According to GGA-PBEsol, Al3P2As (P3m1) has a hole effective mass (harmonic mean over directions) of 0.307 m_0, a polycrystalline shear modulus in the Voigt-Reuss-Hill approximation of 43.56 GPa, a VRH-averaged elastic modulus E of 111.0 GPa, a C11 of 148.4 GPa and a C12 of 52.94 GPa.
At the GGA-PBEsol level, ScPb3S4 (Pm-3m) shows a ρ_calc of 6.924 g/cm^3, a ⟨dNN⟩ of 2.878 Å, a cell length a of 5.755 Å, an average distance between Sc and its 6 nearest neighbours of 2.878 Å and an average distance between Pb and its 6 nearest neighbours of 2.878 Å.
At the GGA-PBEsol level, LaCu₂Si₂ (I4/mmm) shows a ρ_calc of 6.444 g/cm^3, a ⟨dNN⟩ of 2.553 Å, a cell length a of 4.112 Å, a lattice parameter c of 9.819 Å and an average La-site bond length (16 nearest neighbors) of 3.176 Å. As measured, it has a = 4.152, c = 9.932 Å (ThCr2Si2 type, powder, 300 K, X-ray diffraction).
According to GGA-PBEsol, Li₄Zn₄PN₃ (P4̄3m) has a volume of 11.0 Å3/atom.
At the GGA-PBEsol level, rock-salt BaS (Fm-3m) shows a cell length a of 6.343 Å, a ρ_calc of 4.410 g/cm^3 and a ⟨dNN⟩ of 3.171 Å. Measurements on it find a = 6.37 Å (rocksalt, 298 K) and a density of 4.25 g/cm³ (given as specific gravity).
According to PET-OMat-S (machine-learned potential), rock-salt CaS (+1.6% biaxial strain in the (111) plane, other dimensions held) has an elastic strain energy of 4.683 meV atom⁻¹ and a mean in-plane stress (negative in compression) of 1.942 GPa.
According to GGA-PBEsol, MgO (Fm3̄m) (at 1.5 GPa) has a cell length a of 4.203 Å, a ρ_calc of 3.605 g/cm^3, a ⟨dNN⟩ of 2.102 Å, a minimum first-shell coordination distance d_min of O of 2.102 Å, a maximum first-shell O–neighbour separation r_max of 2.102 Å and a relative volume change of -0.931 %. In the lab, MgO (Fm-3m) at ambient pressure shows a = 4.21 Å (powder, X-ray diffraction). In the lab, MgO (periclase, Fm-3m) at ambient pressure shows a density of 3.6 g/cm³ (298 K).
According to r²SCAN, CaCP₂ (R3̄m) has a hole effective mass (harmonic mean over directions) of 0.276 m_0.
At the LDA level, CaYGeH (P6̄m2) shows an average DOS within approximately ±0.2 eV of the Fermi level of 0.128 states/eV per atom.
According to SCAN, rock-salt NaBr (Fm-3m) (-1.5% biaxial strain in the (110) plane) has a hole effective mass (harmonic mean over directions) of 1.054 m_0, an elastic strain energy of 1.814 meV atom⁻¹ and a mean in-plane stress (negative in compression) of -0.720 GPa.
According to PET-OMAD-S (machine-learned potential), GeO₂ (I4₁/amd) has a Debye temperature from elastic constants of 606.7 K. When GeO2 (amorphous) is measured, the Debye temperature is 309 K (low-temperature limit).
According to r²SCAN, perovskite-type YRh3B (Pm-3m) (on the lattice of LaRh3B) has an average DOS within approximately ±0.2 eV of the Fermi level of 0.728 states/eV per atom.